Calculated properties

At the r2SCAN meta-GGA level, a (210) slab of cubic magnesium hafnium sulfide (Mg6HfS8) (Fm-3m) shows a γ_surf of 0.79 J m-2.
At the r²SCAN+rVV10 level, nitratine (NaNO3) (R-3c) shows a cell volume per atom of 11.7 Å³/atom. As measured, it has a volume of 12.28 Å³/atom (diffraction).
At the r²SCAN+rVV10 level, rhombohedral InHgAsTe (R3m) shows a cell volume per atom of 31.2 Å³/atom.
At the r²SCAN+rVV10 level, monoclinic P4O6 (10-1) (P21/m) shows an ionization energy of 6.76 eV.
According to r2SCAN meta-GGA, trigonal calcium mercury tantalum oxide (Ca7HgTa32O88) (P312) has a magnetization M of 0.00 μB per atom.
According to r2SCAN meta-GGA, a (610) slab of orthorhombic Pt2Al intermetallic (Pmma) has a γ_surf of 1.75 J m-2.
According to r²SCAN+rVV10, rhombohedral perovskite AlLaO3 has a formation energy of -3.69 eV atom⁻¹. In the lab, AlLaO3 (R-3c) shows a formation enthalpy of -1801.6 kJ/mol (perovskite, 298 K).
According to r2SCAN meta-GGA, monoclinic potassium lanthanum selenide (KLa4Se5) (C2/m) has a shear modulus of 32 GPa and an E of 81 GPa.
According to r2SCAN meta-GGA, tetragonal indium aluminum phosphide (In2AlP3) (I-4m2) has a calculated band gap of 1.77 eV.
According to r²SCAN+rVV10, rhombohedral palladium telluride (Pd2Te3) (R-3m) has a calculated band gap of 0.00 eV.
At the r2SCAN meta-GGA level, the (201) surface of Zr3TiN4 (Cmmm) shows a vacuum work function of 2.22 eV.
According to r2SCAN meta-GGA, a (113) slab of tetragonal Fe2Ni5Ga intermetallic (P4/mmm) has a vacuum work function of 4.71 eV.
At the r2SCAN meta-GGA level, the (110) surface of FeIr3 (Pm-3m) shows a vacuum work function of 4.84 eV.
According to HSE06 hybrid DFT, monoclinic OsSbSe (P21/c) has a Nv*K* for holes (HSE06) of 1.4, a HSE06 hole effective mass along the lightest direction of 0.78 m_0, a mh* in the heaviest direction (HSE06) of 2.69 m_0, a minimum same-k energy spacing between the topmost valence band and the next near the valence band maximum in HSE06 of 0.12 eV, an assured Nv*K* for holes (HSE06) of 1.1 and an assured valence-band density of states effective mass at the HSE06 level of 1.07 m_0.
According to r2SCAN meta-GGA, tetragonal Be7CuAg16Ge8S32 (I-4) has a crystallographic density Dx of 4.51 g/cm3, an energy above the convex hull of competing phases of 6 meV/atom and a cohesive energy (E_coh) of 3.66 eV atom⁻¹.
At the r2SCAN meta-GGA level, H in an interstitial position in orthorhombic iron boride (Fe5B2) (Cmmm) shows an Eb of one added H atom of -0.26 eV, a relaxation volume of one H interstitial of 3.2 Å^3, a difference in total cell magnetic moment (with minus without one interstitial H atom) of 0.39 μ_B and a net moment loss −ΔM on addition of one H atom of -0.39 μ_B.